Computed values

W2SSe3 [P21/m], sheet, 1 layer by HSE06@PBE (remark: doubtful) → ionization energy 5.2 eV
InTe [R3m, No. 160], 2D sheet, 2 layers by r2SCAN+D3(BJ) → ionization energy 5.3 eV
HfSSe [P2_1/m, No. 11], 2D sheet, 1 layer by r2SCAN+D3(BJ) → ionization energy 6.2 eV
ordered AlP0.4As0.6 (11-20) [R3m, No. 160], 4.0 Å film by PBE → ionization energy 5.8 eV
Ga3PAs2 (010) [Imm2, No. 44], 11.8 Å film by PBEsol → ionization energy 5.0 eV
SnS [Pnma], (010) surface, 8.0 Å film by LDA → ionization energy 5.2 eV [expt.: SnS (Pnma): ionisation energy 4.71 eV (single crystal, 300 K, XPS)]
SnGeSSe3 [Cm, No. 8], 2D sheet, 4 layers by r2SCAN+D3(BJ) (remark: doubtful) → ionization energy 6.3 eV
Ta2O5 [Pmmn], (010) surface, 6.6 Å film by PBEsol → ionization energy 5.6 eV
SiO2, (001) film, about 9 Å thick, with S for the outermost O by HSE06@PBE → ionization energy 7.9 eV
BN [P-6m2, No. 187], 2D sheet, 1 layer by PBE → ionization energy 5.8 eV
Si2N2O, (110)-oriented film, about 9 Å thick, with As for the outermost N by PW91 → ionization energy 5.5 eV
monoclinic AlGaO3 (100) [C2/m, No. 12], 11.7 Å film by PBE → ionization energy 6.8 eV
Hf3S4Se2 [C2/m, No. 12], 2D sheet, 2 layers by LDA → ionization energy 6.0 eV
AgP2BiS6, 2D sheet by PBEsol (remark: doubtful) → ionization energy 6.3 eV
In5GaSe3Te2S, sheet by PBEsol (remark: doubtful) → ionization energy 5.7 eV
BiSbTe3 [R3m, No. 160], 2D sheet, 3 layers by PBE0@PBE (remark: doubtful) → ionization energy 5.0 eV
ordered Sn0.75Ge0.25Se2 [P-3m1, No. 164], 2D sheet, 1 layer by LDA → ionization energy 6.1 eV
Mg3P2 (111) [Pn-3m, No. 224], 10.4 Å film by PBE0@PBE → ionization energy 5.0 eV
antifluorite PtK2Cl6 (110), 13.7 Å film by BLYP → ionization energy 6.5 eV
alpha-InCuSe2 (110), 8.2 Å film by PBE → ionization energy 5.0 eV [expt.: InCuSe2 (I-42d): ionisation energy 5.65 eV (single crystal, (011) face, photoelectron spectroscopy)]
α-AgGaO2 [R-3m], (11-20) surface, 4.5 Å film by PBEsol → ionization energy 5.3 eV
Pb3CdO4 [P4mm, No. 99], 2D sheet, 1 layer by HSE06@PBE (remark: doubtful) → ionization energy 5.2 eV
Au2SO4 [Fddd, No. 70], 2D sheet, 2 layers by r2SCAN+rVV10 → ionization energy 5.9 eV
ordered Hf0.5Zr0.5O2 (010) [Pc, No. 7], 10.1 Å film by HSE06@PBE → ionization energy 8.2 eV
CdMg2O3 (10-10) [P-3m1, No. 164], 5.4 Å film by PBE → ionization energy 2.8 eV
SrZrO3 [Pnma], (100) surface, 5.8 Å film by PW91 → ionization energy 4.7 eV
ZnYPO (11-20) [R-3m, No. 166], 5.8 Å film by PBEsol → ionization energy 4.3 eV
AlB2P3 (11-20) [P3m1, No. 156], 8.5 Å film by RPBE → ionization energy 5.0 eV
W3S4Se2 [Cm, No. 8], 2D sheet, 2 layers by PBE+D3(BJ) (remark: doubtful) → ionization energy 4.6 eV
ordered Ga0.2Al0.8P (100) [I-4, No. 82], 8.6 Å film by MS2 → ionization energy 5.7 eV
InAgTe2 (110) [I-42d, No. 122], 4.6 Å film by HSE06@PBE → ionization energy 5.9 eV
SnPb2Se3 (100) [Immm, No. 71], 4.3 Å film by RPBE → ionization energy 4.4 eV